{"formula": "Pt4Cu3Al intermetallic", "sg": "I4/mmm", "case": "-2% equibiaxial strain in (001)", "xc": "OFR2", "density of states N(E) averaged over approximately EF ± 0.2 eV [states/eV per atom]": 0.418}
{"formula": "RuCu4Ni4 intermetallic", "sg": "I4/mmm", "xc": "r²SCAN", "net magnetization [μB per atom]": 0.49}
{"formula": "KN3 (potassium azide)", "sg": "R-3m", "xc": "GGA-PBEsol", "elastic stiffness c13 [GPa]": 16.29, "elastic stiffness c33 [GPa]": 50.54, "elastic stiffness c44 [GPa]": 2.94, "Voigt-Reuss-Hill Poisson ratio ν_VRH": 0.380, "longitudinal wave velocity of the polycrystalline aggregate [km/s]": 3.827, "polycrystalline shear wave velocity [km/s]": 1.682}
{"formula": "C4H8N2O2Se", "sg": "P-1", "case": "-0.5% equibiaxial strain in (010)", "xc": "AK13", "calculated band gap Eg [eV]": 2.85}
{"formula": "Si6Sn5", "sg": "C2/c", "xc": "GGA-PBEsol", "density ρ [g/cm^3]": 5.394, "average nearest-neighbor distance [angstrom]": 2.585, "unit-cell edge length a [angstrom]": 9.034, "length of lattice vector b [angstrom]": 8.689, "c [angstrom]": 12.08, "angle between the a and c axes of the conventional cell [deg]": 98.36}
{"formula": "InGaPAs", "sg": "Cm", "case": "ε_[001] = +1%, uniaxial", "xc": "r²SCAN", "distance from In to its farthest first-shell neighbor [angstrom]": 2.635, "average strain perpendicular to the loading direction [%]": -0.247}
{"formula": "HfV2SiC4", "sg": "P3m1", "xc": "r²SCAN", "density ρ [g/cm^3]": 6.117, "average nearest-neighbor distance [angstrom]": 1.938, "unit-cell edge length a [angstrom]": 3.318, "c [angstrom]": 10.15, "mean distance between the vanadium site and the 4 closest atoms [angstrom]": 1.949}
{"formula": "LiFeSe2 (lithium iron selenide)", "sg": "R-3m", "xc": "HSE", "net magnetization [μB per atom]": 1.25}
{"formula": "Ta4V6GeSi", "sg": "P-3m1", "xc": "r²SCAN", "unit-cell edge length a [angstrom]": 4.946, "c [angstrom]": 8.368, "density ρ [g/cm^3]": 10.58, "average nearest-neighbor distance [angstrom]": 2.592, "minimum first-shell distance around V [angstrom]": 2.397, "distance from V to its farthest first-shell neighbor [angstrom]": 2.574}
{"formula": "Si6CSn4Ge", "sg": "P1", "case": "-1.5% biaxial strain in the (010) plane", "xc": "GGA-PBEsol", "density of states N(E) averaged over approximately EF ± 0.4 eV [states/eV per atom]": 0.113, "strain energy [meV atom⁻¹]": 5.170, "avg. in-plane stress (+ = tension) [GPa]": -2.478}
{"formula": "Co3Si (cobalt silicide)", "sg": "Pm-3m", "case": "FM", "xc": "GGA-PBEsol", "average volume per atom [Å3/atom]": 10.1}
{"formula": "NbWRu2Rh2 intermetallic", "sg": "Imm2", "xc": "SevenNet-0 (machine-learned potential)", "lowest zone-centre optic mode frequency (negative when imaginary) [cm^-1]": -82.20}
{"formula": "Fe3Co2Pt intermetallic", "sg": "P-3m1", "case": "at the lattice parameters of Fe3Co2Ni", "xc": "revTPSS", "density of states N(E) averaged over approximately EF ± 0.2 eV [states/eV per atom]": 1.037, "spin polarization near the Fermi level [%]": -72.66, "largest local magnetic moment (spin contribution) [μ_B]": 2.751}
{"formula": "Sc3N (scandium nitride)", "sg": "R-3c", "case": "at the lattice parameters of Sc3O", "xc": "r²SCAN", "average nearest-neighbor distance [angstrom]": 2.240, "mean distance between the nitrogen site and the 6 closest atoms [angstrom]": 2.240}
{"formula": "Pb2Hf2ZrO8 (lead hafnium zirconium oxide)", "sg": "C2/m", "xc": "GW (G0W0 from r2SCAN)", "calculated band gap Eg [eV]": 4.56}
{"formula": "Pd4Ag2Au intermetallic", "sg": "Immm", "xc": "GGA-PBEsol", "average volume per atom [Å3/atom]": 15.4}
{"formula": "C22H18B2", "sg": "P2_1/c", "case": "under 8 GPa", "experimental value": "C22H18B2 (P21/c) at ambient pressure: volume 9.31 Å³/atom (108 K, diffraction)", "xc": "r2SCAN+D3(BJ)", "average volume per atom [Å3/atom]": 7.0}
{"formula": "La2RhPt3Sn4 intermetallic", "sg": "P-4m2", "xc": "v2-sregTM", "density of states N(E) averaged over approximately EF ± 0.2 eV [states/eV per atom]": 0.638}
{"formula": "MgCd2Te3 (magnesium cadmium telluride)", "sg": "Cc", "xc": "r²SCAN", "effective mass of electrons [mₑ]": 0.14}
{"formula": "V2C (vanadium hemicarbide)", "sg": "Pnma", "xc": "DFT-LDA", "density of states N(E) averaged over approximately EF ± 0.4 eV [states/eV per atom]": 0.599}
{"formula": "InGaB2N4", "sg": "I-42m", "xc": "MACE-MPA-0 (machine-learned potential)", "lowest zone-centre optic mode frequency (negative when imaginary) [cm^-1]": 182.4}
{"formula": "α-PbO2-type tin(IV) oxide", "sg": "Pbcn", "case": "ε_[001] = -2.4%, uniaxial", "experimental value": "SnO2 (Pbcn): band gap 3.74 eV (film, optical transmission)", "xc": "r²SCAN", "calculated band gap Eg [eV]": 2.12}
{"formula": "SnPb2Si13 (tin lead silicide)", "sg": "P-42m", "case": "+1.2% equibiaxial strain in (001)", "xc": "r²SCAN", "strain perpendicular to the (001) plane [%]": -0.953}
{"formula": "TiCo3", "sg": "Fm-3m", "xc": "AM05+SOC", "density of states N(E) averaged over approximately EF ± 0.2 eV [states/eV per atom]": 2.356, "largest local magnetic moment (spin contribution) [μ_B]": 1.601, "maximum on-site orbital magnetic moment (absolute value) [μ_B]": 0.129}
{"formula": "BeHgGe2As4", "sg": "I-42m", "xc": "PET-MAD-S 1.6 (machine-learned potential)", "bulk elastic modulus [GPa]": 66}
{"formula": "Ti3Pd3GeSi2", "sg": "Imm2", "xc": "TPSS", "median optical excitation energy [eV]": 2.388}
{"formula": "CrH3 (chromium(III) hydride)", "sg": "Pm-3m", "xc": "rSCAN", "average volume per atom [Å3/atom]": 5.3}
{"formula": "Mg4AuCu2Al intermetallic", "sg": "C2/m", "case": "shear strain of +1.5% between the [100] and [010] directions", "xc": "PET-OMat-S (machine-learned potential)", "remark": "doubtful", "strain energy [meV atom⁻¹]": 0.369, "σ_shear [GPa]": 0.460}
{"formula": "V3Ir3Ge2Si", "sg": "P-62m", "case": "at the lattice parameters of Nb3Ir3Ge2Si", "xc": "GGA-PBEsol", "density of states N(E) averaged over approximately EF ± 0.2 eV [states/eV per atom]": 0.942, "spin polarization near the Fermi level [%]": 47.57, "largest local magnetic moment (spin contribution) [μ_B]": 1.300}
{"formula": "Ti5W4Al intermetallic", "sg": "P4/mmm", "xc": "r2SCAN+SOC", "average volume per atom [Å3/atom]": 16.0}
{"formula": "Fe10Si (iron silicide)", "sg": "C2/m", "case": "FM", "xc": "GGA-PBEsol", "ΔHf [eV/atom]": -0.13}
{"formula": "LaPdPb2 intermetallic", "sg": "Cmcm", "xc": "GGA-PBEsol", "calculated band gap Eg [eV]": 0.00}